Task: estimate the HSEsol result for KI (110) (#221) (9.2 Å film).
Answer: computed minimum vertical band gap 3.886 eV
Experiment gives bulk KI (Fm-3m) a band gap of 6.34 eV.

Q: What does HSEsol give for AlN (10-10) (13.6 Å film)?
A: The computed minimum vertical band gap is 3.965 eV.
Experiment gives bulk AlN (2H, P63mc) a band gap of 6.2 eV (direct).

Task: estimate the PBEsol result for a free-standing 2D crystal of orthorhombic GeS (#62) (1 layer).
Answer: computed minimum vertical band gap 1.705 eV
When bulk GeS (Pnma) is measured, the smallest direct gap is 1.6 eV (single crystal, room-temperature absorption).

Task: estimate the LDA result for GeSi3O8 (010) (#71) (9.0 Å film).
Answer: computed minimum vertical band gap 2.995 eV

Task: estimate the r2SCAN+D3(BJ) result for Al2CS (#156).
Answer: computed minimum vertical band gap 2.709 eV

Q: What does HSE06 give for wurtzite CdTe (11-20) (#186) (6.9 Å film)?
A: The computed minimum vertical band gap is 2.659 eV.
When CdTe (P63mc) is measured, the band gap is 1.47 eV (film, UV-Vis absorption).

Task: estimate the HSE06@PBE result for GaAl4P5 (100) (#82) (17.4 Å film).
Answer: computed minimum vertical band gap 1.802 eV

Q: What does HSE06 give for Sn2GeSeTe2 (11-20) (#156) (4.3 Å film)?
A: The computed minimum vertical band gap is 1.517 eV.

Task: estimate the PBE+D3(BJ) result for zinc-blende CdSe (110) (6.5 Å film).
Answer: computed minimum vertical band gap 1.516 eV
In experiments on bulk CdSe (sphalerite, F-43m), the band gap is 1.7 eV (300 K, direct).

Task: estimate the PBE+D3 result for GaAlPSb (11-20) (#160) (4.1 Å film).
Answer: computed minimum vertical band gap 1.683 eV

Q: What does HSE03 give for Cs2SnI6 double perovskite (111) (6.7 Å film)?
A: The computed minimum vertical band gap is 1.208 eV.

Q: What does HSE03 give for Y2ScAlO6 (11-20) (#187) (7.0 Å film)?
A: The computed minimum vertical band gap is 4.337 eV.

Task: estimate the HSEsol result for HfTiO4 (010) (#18) (7.6 Å film).
Answer: computed minimum vertical band gap 4.189 eV

Q: What does HSE06@PBE give for a free-standing 2D crystal of beta-InSe (1 layer)?
A: The computed minimum vertical band gap is 2.375 eV.
Experimentally, bulk InSe (P63/mmc) has a band gap of 1.34 eV (single crystal, 17 K, optical absorption edge).

Q: What does HSEsol give for CdZnTe2 (11-20) (#156) (6.8 Å film)?
A: The computed minimum vertical band gap is 2.635 eV.

Q: What does PBEsol give for AuGaTe2 (11-20) (#160) (4.5 Å film)?
A: The computed minimum vertical band gap is 1.528 eV.